Simulation summary

## Fe2Ga (Cmmm)
MACE-MPA-0 (machine-learned potential) results
V/N: 12.9 Å³ per atom

## magnesium tin nitride (P3m1)
PET-OMat-S (machine-learned potential) results
elastic stiffness constant C44: 49.96 GPa

## titanium(III) nitride, +3% isotropic strain within the (001) plane
DFT (LDA) results
remark: without LO-TO splitting
highest optical phonon frequency at Γ: 579 cm-1

## ordered In0.75Ga0.25Se (Cmmm), +3% uniaxial deformation along [001], cell otherwise fixed
DFT-r2SCAN results
mean density of states in a window of roughly ±0.2 eV centred on EF: 0.353 states/eV per atom
uniaxial stress σ (positive in tension): 2.151 GPa

## ordered CoGe0.25Si0.75 (R3), 12 GPa
DFT-r2SCAN results
lattice constant a: 6.157 Å
unit cell dimension c: 7.595 Å
calculated density: 7.843 g/cm^3
average nearest-neighbor distance: 2.283 Å
minimum first-shell coordination distance d_min of Co: 2.272 Å
maximum first-shell Co–neighbour separation r_max: 2.716 Å

## PbZnS2 (R-3m)
PW91 results
heat of formation: -0.49 eV atom⁻¹

## dicopper telluride (Cmcm)
DFT-r2SCAN results
mean density of states in a window of roughly ±0.2 eV centred on EF: 0.078 states/eV per atom

## RhCoAu2 (C2/m)
SevenNet-l3i5 (machine-learned potential) results
arithmetic mean of the Voigt and Reuss shear moduli: 39.62 GPa
Hill-averaged Young's modulus: 110.8 GPa
isotropic Poisson ratio (VRH): 0.399
polycrystalline P-wave velocity: 3.988 km s⁻¹
aggregate shear-wave velocity VS: 1.635 km s⁻¹
θD from the mean sound velocity: 220.7 K

## MoVS3Se (P3m1), (0001) plane strained biaxially by -3.6%, remaining dimensions unchanged
DFT (LDA) results
mean density of states in a window of roughly ±0.2 eV centred on EF: 0.507 states/eV per atom
maximum local spin moment: 0.000 μ_B

## ZnSc2Se2Te2 (C2)
SevenNet-l3i5 (machine-learned potential) results
arithmetic mean of the Voigt and Reuss shear moduli: 9.91 GPa
Hill-averaged Young's modulus: 26.09 GPa
isotropic Poisson ratio (VRH): 0.317
polycrystalline P-wave velocity: 2.984 km s⁻¹
aggregate shear-wave velocity VS: 1.546 km s⁻¹
θD from the mean sound velocity: 161.4 K

## ordered In0.5Ga0.5Se0.75Te0.25 (P3m1), +3.38% shear deformation between [11-20] and [1-100]
PET-OMat-S+D3(BJ) (machine-learned potential) results
total energy per atom referenced to zero strain: 2.080 meV atom⁻¹
shear stress: 0.722 GPa

## K4SrSe2F2 (P4/mmm), uniaxial strain ∥ [001]: +2.4%
DFT (LDA) results
V/N: 33.0 Å³ per atom

## PtTe (R-3m)
PBE+D3(BJ) results
mean density of states in a window of roughly ±0.2 eV centred on EF: 0.478 states/eV per atom
Fermi-surface average of vF: 8.287 10⁵ m/s

## SrCa2F6 (P-3m1)
DFT-PBE results
electron effective mass: 0.54 m₀

## ZrSn3S8, freestanding sheet
DFT-PBEsol results
electron effective mass: 0.35 m₀

## ordered In0.25Ga0.75P0.25As0.75 (Pmm2), uniaxial strain ∥ [010]: +3%
DFT-PBE results
V/N: 24.8 Å³ per atom

## SnWS3Se (P3m1)
HSE03 results
calculated direct gap Eg,dir: 1.425 eV

## yttrium(III) oxide (Pbcn)
r2SCAN+rVV10 results
B0: 161 GPa
experimental value: Y2O3 (C-type cubic bixbyite, Ia-3): bulk modulus 147 GPa (powder, high-pressure XRD)

## alabandite (manganese monosulfide), 12 GPa
DFT (LDA) results
remark: not the ground state
V/N: 12.8 Å³ per atom
experimental value: MnS (Fm-3m) at ambient pressure: volume 17.82 Å³/atom (diffraction)

## KCaHfNbO6 (F-43m)
MACE-MPA-0 (machine-learned potential) results
V/N: 13.6 Å³ per atom

## VRuSi (F-43m)
SevenNet-l3i5 (machine-learned potential) results
remark: without LO-TO splitting
highest optical phonon frequency at Γ: 376 cm-1

## rock-salt titanium(IV) carbide
DFT-PBE results
elastic stiffness constant C44: 168.6 GPa
isotropic Poisson ratio (VRH): 0.215
polycrystalline P-wave velocity: 10.05 km s⁻¹
aggregate shear-wave velocity VS: 6.055 km s⁻¹
θD from the mean sound velocity: 919.5 K
experimental value: C44 175 GPa, Poisson's ratio 0.19, longitudinal speed of sound 10.12 km/s (ceramic, ultrasonic pulse-echo), transverse speed of sound 6.1 km/s (ceramic, 96% dense, pulse-echo ultrasonic), Debye temperature 935 K (300 K)

## elemental selenium (P3121), +1.5% isotropic strain within the (0001) plane
HSE06@PBE results
calculated energy gap: 1.16 eV
experimental value: unstrained Se (hexagonal, P3121): band gap 1.74 eV (300 K, direct)

## NaFeAs2O7 (C2)
PBE+U results
V/N: 12.8 Å³ per atom

## ordered MgScAl0.5Ga0.5O4 (Pm), +1.6% uniaxial deformation along [100], cell otherwise fixed
DFT (LDA) results
total energy per atom referenced to zero strain: 2.183 meV atom⁻¹
uniaxial stress σ (positive in tension): 4.491 GPa

## CsBSe3 (P21/c), uniaxial strain ∥ [010]: -3%
DFT-PBEsol results
remark: doubtful
hole effective mass mh* harmonically averaged over directions: 1.172 m₀

## nickel, uniaxial strain ∥ [110]: -1.5%
PET-OMat-S (machine-learned potential) results
total energy per atom referenced to zero strain: 2.095 meV atom⁻¹
uniaxial stress σ (positive in tension): -4.284 GPa

## GeSi6 (R3m), +1% isotropic strain within the (0001) plane
DFT-PBEsol results
strain perpendicular to the (0001) plane: -0.445 %

## theta-aluminium oxide (C2/m), -2% isotropic strain within the (001) plane
DFT-PBE results
lattice constant a: 11.69 Å
b: 2.882 Å
unit cell dimension c: 5.732 Å
calculated density: 3.613 g/cm^3
average nearest-neighbor distance: 1.790 Å
minimum first-shell coordination distance d_min of O: 1.756 Å
experimental value: Al2O3 (C2/m): a = 11.86, c = 5.63 Å (powder, X-ray diffraction, on the paper's own axes); unstrained Al2O3 (θ, C2/m): density 3.56 g/cm³ (293 K)

## Rb2PbClF6 (Fm-3m)
TPSS results
mean density of states in a window of roughly ±0.2 eV centred on EF: 0.872 states/eV per atom

## Na2CO3 (C2/m), +1.5% biaxial strain in the (001) plane
DFT-PBEsol results
total energy per atom referenced to zero strain: 1.804 meV atom⁻¹
⟨σ∥⟩ (tension positive): 1.657 GPa

## Ca2Hg3Sn (R-3m)
DFT-PBE results
remark: doubtful: the k-mesh, or the interpolation on it, may be too coarse
mean density of states in a window of roughly ±0.2 eV centred on EF: 0.486 states/eV per atom